Calculated properties

Experiment gives CaTe (Fm-3m) a bulk modulus of 42 GPa (NaCl type, mean cation polyhedral modulus, equals crystal's by symmetry). rev-vdW-DF2 predicts that rock-salt CaTe (space group Fm-3m) has a bulk modulus of 39 GPa.
When ZnMn2O4 (I41/amd) is measured, the highest zone-centre phonon is 679 cm⁻¹ (tetragonal spinel, ceramic, 300 K, micro-Raman scattering). r2SCAN+U, harmonic gives spinel zinc manganese oxide (remark: without LO-TO splitting) a highest phonon wavenumber at q = 0 (without LO–TO splitting) of 670 cm^-1.
Measurements on NaI (Fm-3m) find a bulk modulus of 16.1 GPa (295 K, average of room-temperature measurements in Landolt-Börnstein). RPA gives NaCl-type sodium iodide (cell and ions relaxed in r2SCAN+rVV10) a bulk modulus of 19 GPa.
DFT-LDA predicts that filled skutterudite Ru₄LaSb₁₂ has a formation enthalpy of -0.38 eV per atom.
In experiments on YAlO3 (Pnma), the formation enthalpy is -1813.4 kJ/mol (perovskite, 298 K). HSEsol predicts that YAlO3 (space group Pnma) has a formation enthalpy of -3.59 eV per atom.
r2SCAN0 gives GaNb4S8 (space group F-43m) a net spin moment of 0.38 Bohr magnetons per atom.
G₀W₀@PBE predicts that monoclinic AsSeI (space group P2₁/c, monoclinic) (cell and ions relaxed in r2SCAN+rVV10) has a calculated VBM–CBM gap of 2.05 eV.
Measurements on CdSb (Pbca) find a refractive index of 4.46 (single crystal, along b, polarised mid-infrared interference fringes). r2SCAN meta-GGA predicts that CdSb (space group Pbca) (on the r2SCAN+D4 structure) (remark: of the electrons alone, at long wavelengths) has a refr. index of 4.52 and a birefringence δ of 0.207.
Experiment gives NiAl (Pm-3m) a volume of 11.96 Å³/atom (diffraction). HSE06 hybrid DFT gives B2 nickel monoaluminide (space group Pm3̄m, cubic) an atomic volume of 11.8 Å³/atom.
HSEsol gives BeBr2 (space group Ibam) a calculated Eg (direct) of 6.67 eV.
Experiment gives Ba2TiO4 (P21/c) a volume of 17.61 Å³/atom (diffraction). DFT (PBEsol) gives Ba2TiO4 (space group P21/c) an atomic volume of 17.3 Å³/atom.
Experiment gives CuP2 (P21/c) a formation enthalpy of -121 kJ/mol, or -0.418 eV/atom (298.15 K). DFT (PBEsol) predicts that monoclinic copper diphosphide (space group P2₁/c, monoclinic) has a formation enthalpy of -0.16 eV per atom.
Experimentally, Hg2SO4 (P2/c) has a = 6.277, b = 4.429, c = 8.36 Å (single crystal, 295 K, single-crystal X-ray diffraction, on the paper's own axes). rev-vdW-DF2 gives Hg2SO4 (space group P2/c) a cell length a of 6.312 Å, a unit-cell parameter b of 4.476 Å, a lattice constant c of 8.512 Å and an angle β between lattice vectors a and c of 92.44 degrees.
When Cu2GeS3 (Cc) is measured, the longitudinal speed of sound is 5.66 km/s (298 K, ultrasonic) and the Debye temperature is 254 K (300 K). MS2 predicts that monoclinic Cu2GeS3 (space group Cc) has a P-wave velocity of 5.31 km s⁻¹, a S-wave velocity VS of 2.77 km s⁻¹ and a Debye temperature θD of 347 K.
Measurements on BaTiO3 (P4mm) find a formation enthalpy of -1659.8 kJ/mol (298 K). vdW-DF3-opt2 gives tetragonal barium metatitanate a formation enthalpy of -3.38 eV per atom.
As measured, EuS (Fm-3m) has a zone-centre LO phonon of 266 cm⁻¹ (300 K). HSE06+D3 gives rock-salt EuS (space group Fm-3m) a maximum Gamma-point phonon wavenumber with the LO-TO correction of 267 cm^-1 and an ωLO(Γ) of 267 cm^-1.
Measurements on W18O49 (P2/m) find a formation enthalpy of -13800 kJ/mol, or -2.13 eV/atom (monoclinic). r2SCAN meta-GGA gives monoclinic purple tungsten oxide (space group P2/m, monoclinic) a formation enthalpy of -2.30 eV per atom.
BEEF-vdW predicts that sulvanite copper niobium selenide has an atomic volume of 24.0 Å³/atom.
revTPSS gives orthorhombic molybdenum(II) iodide (space group Cmce, orthorhombic) (remark: it relaxed far from the starting structure) a net spin moment of 0.00 Bohr magnetons per atom.
HSE06 hybrid DFT predicts that orthorhombic ZnGd₂BaO₅ (space group Pnma, orthorhombic) has a calculated Eg (direct) of 4.60 eV.
Experiment gives PbCl2 (Pnma) a = 7.608, b = 4.525, c = 9.03 Å (diffraction, on the paper's own axes). r2SCAN0 gives orthorhombic plumbous chloride a cell length a of 7.672 Å, a unit-cell parameter b of 4.545 Å and a lattice constant c of 9.177 Å.
In experiments on UB4 (P4/mbm), the volume is 9.96 Å³/atom (diffraction). DFT (PBE) gives tetragonal uranium tetraboride (space group P4/mbm, tetragonal) an atomic volume of 9.7 Å³/atom.
LAK gives antiperovskite Ni₃MgC an atomic volume of 11.2 Å³/atom.
optB88-vdW gives orthorhombic chromium monoarsenide a formation enthalpy of -0.20 eV per atom.